Compound; Symmetry; Case; Functional; Remark; Result; experiment
Ni4S; -; (001) surface slab, thickness t ≈ 10 Å; DFT-PBEsol; -; "a-axis lattice constant 4.628 Å; lattice parameter b 4.628 Å; mean NN distance 2.148 Å; vertical height h between the lowest and highest atoms 8.738 Å"; -
theta-Al2Cu; I4/mcm; Zr substituting for Al, 25% Zr; DFT-r2SCAN; -; average DOS within approximately ±0.4 eV of the Fermi level 0.454 states/eV per atom; -
trigonal Bi2VZr3Hf3; P31m; titanium atom occupying a zirconium lattice site (Ti(Zr)), substituted fraction x = 1/9; mBEEF; doubtful: it includes the strain energy of another functional's geometry; energy of substitution 0.52 eV; -
monoclinic Cu2CeK2S4; C2/m; -; DFT-PBEsol; -; formation energy from the elements -1.21 eV per atom; -
trigonal Mo4W3Nb2; P-3m1; -; HISS+SOC; -; calculated energy band gap 0.00 eV; -
orthorhombic ordered Ga0.625Al0.375Sb; Cmm2; selenium atom occupying an antimony lattice site (SeSb) (next to 3 Al and 1 Ga), substituted fraction x = 1/16; DFT-PBEsol; -; energy of substitution -0.23 eV; -
orthorhombic CaSr2NAs; Imma; carbon atom occupying an arsenic lattice site (CAs), substituted fraction x = 1/6; DFT-r2SCAN; -; net spin magnetic moment per cell 1 Bohr magnetons; -
monoclinic Ni2Ti6N (100); C2/m; 10.1 Å thin film; DFT (LDA); -; average DOS within approximately ±0.2 eV of the Fermi level 1.228 states/eV per atom; -
monoclinic WVTiSi6; P2; neutral titanium monovacancy (v(Ti)), cell size N_atoms = 36; DFT-r2SCAN; -; "average outward displacement of the defect's nearest neighbors -0.067 Å; maximum change in position of a host atom 0.140 Å"; -
trigonal Zn5CdS2Se4; P3m1; phosphorus atom occupying a selenium lattice site (PSe) (site 1 of 4), substituted fraction x = 1/12; DFT-r2SCAN; -; energy of substitution 2.14 eV; -
tetragonal SnVTi (001); I4/mmm; 21.4 Å thin film; DFT-r2SCAN; -; calculated energy band gap 0.00 eV; -
rhombohedral ZnRh3Ca2; R-3m; neutral zinc-on-rhodium antisite defect (ZnRh), cell size N_atoms = 24; DFT-r2SCAN; -; average DOS within approximately ±0.4 eV of the Fermi level 0.658 states/eV per atom; -
orthorhombic Hg4CdSTe4 (100); Imm2; 9.0 Å thin film; HSE12s; -; calculated energy band gap 1.49 eV; -
tetragonal InNi6Sb; P4/mmm; neutral nickel monovacancy (VNi) (next to 8 Ni and 4 Sb), relative to the pure elements, supercell of 32 atoms; SevenNet-0 (machine-learned potential); -; E_form 0.40 eV; -
tetragonal Ag4Sr4TeS3Br4; I4mm; -; DFT-r2SCAN; -; average volume per atom 26.0 Å^3/atom; -
AgAlTe2; I-42d; W substituting for Al, 1 in 8; GW (G0W0 from r²SCAN); doubtful; calculated largest gap near EF 0.620 eV; undoped AgAlTe2 (chalcopyrite, I-42d): band gap = 2.27 eV (300 K)
Au2Ag7; P-31m; Ni substituting for Au, 16.7% Ni; DFT-r2SCAN; doubtful; average DOS within approximately ±0.4 eV of the Fermi level 0.282 states/eV per atom; -
rhombohedral Zn6MgSe5Te2; R3m; -; DFT-r2SCAN; -; "a-axis lattice constant 4.121 Å; lattice parameter c 71.11 Å"; -
tetragonal Ga2SiSe (110); I-42d; 4.0 Å thin film; DFT-r2SCAN; -; electron affinity 3.85 eV; -
hexagonal CoFe5Mn2 (11-20); P-6m2; 3.7 Å thin film; DFT-PBEsol; doubtful: the cells may differ in a second way, such as a distortion that only some of them made, so their differences needn't come from the stated change; specific surface energy 3.23 J/m2; -
Zr2TaSe4STe; Cm; -; rev-vdW-DF2; doubtful: it includes the strain energy of another functional's geometry; formation energy from the elements -1.17 eV per atom; -
orthorhombic GaNi4Fe2Mn; Amm2; -; DFT-PBEsol; -; bulk modulus B0 174 GPa; -
Li2BaAsP; Fmm2; -; PET-OMAD-S (machine-learned potential); -; "G_VRH 38.28 GPa; Young's modulus E in the Hill approximation 89.34 GPa; energy of mixing ΔE_mix (reference states: Li2BaAs2 and Li2BaP2, both in space group I4/mmm) 7.799 meV per atom; Hill-averaged Poisson ratio 0.167; polycrystalline longitudinal sound velocity 4.780 km s⁻¹; shear sound speed (polycrystalline) 3.023 km s⁻¹"; -
InNa4Br5; -; (100) surface slab, ~14 Å thick ({310} of the parent cubic lattice), outermost Na replaced by K; HISS; -; VBM depth below vacuum 4.13 eV; -
orthorhombic BiNi; Cmcm; -; DFT-r2SCAN; -; formation energy from the elements 0.14 eV per atom; BiNi (P63/mmc): formation enthalpy = -7.4 kJ/mol (298.15 K, solution calorimetry in liquid Bi)
cubic Ga3U; Pm-3m; lead atom occupying a gallium lattice site (PbGa), substituted fraction x = 1/24; DFT-r2SCAN; -; "average DOS within approximately ±0.4 eV of the Fermi level 0.472 states/eV per atom; net spin magnetic moment per cell 0.000 Bohr magnetons; highest spin moment of any atom 2.327 Bohr magnetons"; -
natisite-type TiNa2GeO5; -; neutral titanium monovacancy (VTi), cell size N_atoms = 36; DFT-r2SCAN; -; maximum change in position of a host atom 0.634 Å; -
CrSeI; P21/m; sheet, 1 layer; HSE12s; -; conduction-band effective mass 0.50 m₀; -
monoclinic Sn2Ag4La3Ge2; C2/m; aluminum atom occupying a tin lattice site (AlSn), substituted fraction x = 1/6; PET-MAD-S 1.6 (machine-learned potential); -; energy of substitution 0.48 eV; -
hexagonal Ir3Ca5O12; P-62m; gallium atom occupying a calcium lattice site (GaCa) (6-fold site), substituted fraction x = 1/10; TM; -; average DOS within approximately ±0.4 eV of the Fermi level 0.535 states/eV per atom; -
orthorhombic Co2IrCr; Cmcm; -; DFT-r2SCAN; doubtful; average volume per atom 12.1 Å^3/atom; -
monoclinic YLaO3; C2/m; -; HISS; doubtful; hole effective mass mh* harmonically averaged over directions 1.809 m₀; -